DFT results

zinc blende BP; PBE+D3(BJ); average volume per atom: 11.5 Å^3/atom; vs measured: volume = 11.77 Å³/atom (diffraction)
TiSi2C3 (space group I-4m2), +3% biaxial strain in the (001) plane; PBEsol; lattice constant a: 3.238 angstrom; c lattice constant: 13.22 angstrom; mass density: 3.357 g/cm³; average nearest-neighbor distance: 1.936 angstrom; distance from silicon to the closest atom in its first coordination shell: 1.913 angstrom; longest Si bond length in the first coordination shell: 1.939 angstrom